Q: What does GGA-PBEsol give for ordered In0.5Ga0.5As0.5Sb0.5 [#160] (+1% biaxial strain in the (10-10) plane)?
A: The computed band gap is 0.00 eV.

Q: What does HSEsol give for In4AlN3Sb2 [#8]?
A: The computed band gap is 0.00 eV.

Q: What does PBEsol0 give for Cu2HgBr4 [#121]?
A: The computed band gap is 1.67 eV.

Q: What does GGA-PBE give for Sc2GaN3 [#139]?
A: The computed band gap is 0.43 eV.

Task: estimate the HSE06@PBE result for InAlO3 [#9].
Answer: computed band gap 3.80 eV

Q: What does GW (G0W0 from PBEsol) give for SnTiS4 [#164]?
A: The computed band gap is 1.10 eV.

Q: What does DFT-LDA give for TiSiC2 [R3m] (-1% uniaxial strain along [0001])?
A: The computed band gap is 1.22 eV.

Q: What does GGA-PBEsol give for VZr2NbSi4 [#47]?
A: The computed band gap is 0.00 eV.

Q: What does GGA-PBEsol give for PtAgRhAl [Pmmm]?
A: The computed band gap is 0.00 eV.

Task: estimate the WC result for thenardite (anhydrous sodium sulfate) [#70] (+4.5% biaxial strain in the (001) plane).
Answer: computed band gap 4.75 eV

Task: estimate the GGA-PBEsol result for KLiNb2O6 [R3].
Answer: computed band gap 2.68 eV

Task: estimate the GW (G0W0 from PBE) result for delafossite ScCuO2 [#166].
Answer: computed band gap 3.56 eV
Measurements on ScCuO2 (R-3m) find an optical gap of 3.88 eV (3-layer polytype, powder, UV-vis absorption spectra).

Q: What does HSE06@PBE give for La2YAl3O9 [#65] (+1.2% biaxial strain in the (001) plane)?
A: The computed band gap is 4.74 eV.

Q: What does GGA-PBEsol give for Pt5Co4Pd [#83]?
A: The computed band gap is 0.00 eV.

Q: What does revPBE+D3(BJ) give for Ag4TeO5 [#2] (remark: doubtful: so small a gap may close between the k-points)?
A: The computed band gap is 0.04 eV.

Q: What does GGA-PBE give for GeSi2N4 [P21/m] (+1.5% shear strain between [010] and [100])?
A: The computed band gap is 3.49 eV.